Calculated properties

PBEsol run on Al2FeTi4O [P-3m1, trigonal] finished: lattice constant a = 2.915 Å, unit cell dimension c = 14.91 Å, crystal density = 4.802 g/cm^3, avg. NN distance r_NN = 2.381 Å
r²SCAN+D3(BJ) run on C10H14MgN4O8 [P-1], at 1 GPa (remark: doubtful) finished: hole effective mass m_h* harmonically averaged over directions = 9.075 m_0
PBEsol run on Mo4V5 [P-3m1, trigonal], in the Nb5Mo4 lattice finished: K_0 = 107 GPa
mBEEF run on RhSc2Mg [P4/mmm, tetragonal], in the MgSc2Co lattice finished: average DOS within approximately ±0.2 eV of the Fermi level = 0.691 states/eV per atom
LDA run on C6H4BrNO [P21] (remark: doubtful: it relaxed to a cell whose proportions differ from the given one's by over 8%) finished: hole effective mass m_h* harmonically averaged over directions = 0.912 m_0
PET-MAD-S 1.6 (machine-learned potential) run on Sn2Ca3O7 [I4/mmm, tetragonal] finished: lowest q = 0 optical phonon frequency ν_opt (minus sign if imaginary) = -117.5 1/cm
r²SCAN run on CoRuAs [F-43m] (remark: doubtful) finished: K_0 = 198 GPa
PBEsol run on CrTi3HfC5 [R3m, rhombohedral], (0001) biaxial strain, ε = -1.5% finished: V/N = 9.8 Å³ per atom
vdW-DF-cx run on AlN [F-43m] finished: V/N = 10.6 Å³ per atom [experiment: AlN (P63mc): volume 10.43 Å³/atom (diffraction)]
PBEsol run on alpha-cristobalite SiO2 [P4_12_12, tetragonal] finished: total energy with respect to the P6222 structure = -6.96 meV per atom
AM05 run on PbCdLa [P6_3mc, hexagonal] finished: V/N = 28.2 Å³ per atom
revTPSS run on GaAg2Cd6 [P-3m1, trigonal] (remark: doubtful: it includes the strain energy of another functional's geometry) finished: ΔH_f = 0.03 eV/atom
PBEsol run on NbLaBa2O6 [C2/m, monoclinic], shear strain of +1.5% between the [010] and [100] directions (remark: doubtful) finished: hole effective mass m_h* harmonically averaged over directions = 1.432 m_0
HSEsol run on Ni5Ir [P-62m, hexagonal], P = 4 GPa finished: total magnetic moment per atom = 0.82 μ_B/atom
HSE06 run on GaRh4Mg3 [P4/mmm, tetragonal] finished: computed bandgap energy = 0.00 eV
r²SCAN run on orthorhombic antiperovskite Ba3GeO, shear strain of +2.4% between the [001] and [100] directions finished: total energy per atom referenced to zero strain = 1.265 meV per atom, σ_shear = 0.544 GPa